Computed values

With EAM (force field), we obtain for Ag1 Al2 Ni1 (#166) (remark: doubtful: it relaxed to a cell whose proportions differ from the given one's by over 8%) a lowest optical phonon at the zone centre (negative if imaginary) of 57.81 cm⁻¹.
With rev-vdW-DF2, we obtain for Mo1 O6 W1 (#6) (shear strain of +0.75% between the [100] and [010] directions) a calculated band gap of 1.36 eV.
With PET-OMat-S (machine-learned potential), we obtain for RbAu4Tl6 (P-6m2) a shear modulus (Hill average) of 6.31 GPa, a Young's modulus (Hill average) of 17.82 GPa, an elastic constant C11 of 43.53 GPa, an elastic constant C12 of 33.49 GPa, an elastic constant C13 of 28.67 GPa and an elastic constant C33 of 37.47 GPa.
Calculations on Co2 Ir1 (#164) with DFT-PBEsol (remark: not the ground state) yield a longitudinal speed of sound in a polycrystal of 5.662 km/s, a transverse speed of sound in a polycrystal of 3.182 km/s and an elastic Debye temperature of 461.2 K.
Calculations on Al1 Ga5 N6 (#156) (under biaxial strain of +2.4% in the (0001) plane) with MACE-MPA-0 (machine-learned potential) yield a volume of 12.0 Å³/atom.
With DFT (LDA), we obtain for Ca2 Cd1 H8 Sn1 (#99) a density of states within about 0.4 eV of the Fermi level of 0.076 states/eV per atom.
With DFT-PBEsol, we obtain for a sheet of HfNbSe4 (-0.5% uniaxial strain in its plane, at right angles to a shortest lattice vector) (remark: doubtful) a density of states within about 0.2 eV of the Fermi level of 0.428 states/eV per atom.
Calculations on plumbous sulfate (PbSO4) (#31) with rSCAN (remark: doubtful) yield a hole mass (harmonic mean over directions) of 0.807 m_e.
Calculations on Nb1 S3 Se1 W1 (#12) (under biaxial strain of -0.75% in the (100) plane) with PBE+D3(BJ) (remark: doubtful) yield a density of states within about 0.4 eV of the Fermi level of 0.468 states/eV per atom.
With DFT (r2SCAN), we obtain for Bi2 Ni3 Sn2 (#12) (under biaxial strain of +3% in the (001) plane) a lattice constant a of 12.86 Å, a lattice constant b of 4.227 Å, a lattice constant c of 5.370 Å, a density of 9.906 g/cm³, a mean distance to the nearest neighbour of 2.685 Å and a shortest distance from Sn to its first shell of neighbours of 2.673 Å.
Calculations on Pb4 S3 Sn1 Te2 (#107) (uniaxial [110] strain of -1%) with DFT (LDA) yield an energy relative to the unstrained cell of 1.240 meV/atom and a uniaxial stress, positive in tension of -1.395 GPa.
With rVV10, we obtain for zirconium(IV) selenide (ZrSe2) (#14) a calculated band gap of 0.40 eV. When ZrSe2 (1T, P-3m1) is measured, the band gap is 1.2 eV.
With rev-vdW-DF2, we obtain for N2 Ti1 Zr3 (#6) (under biaxial strain of -2.4% in the (010) plane) a density of states within about 0.4 eV of the Fermi level of 0.545 states/eV per atom.
Calculations on Al1 B4 N5 (#8) (at 4 GPa) with GFN1-xTB (tight binding) yield a volume of 9.2 Å³/atom.
With PET-MAD-S 1.6 (machine-learned potential), we obtain for Cu1 Pb4 S4 Se4 (#160) a formation energy of -0.21 eV/atom.
With MACE-MPA-0 (machine-learned potential), we obtain for Ge1 O8 Si1 Sn2 (#35) a formation energy of -1.98 eV/atom.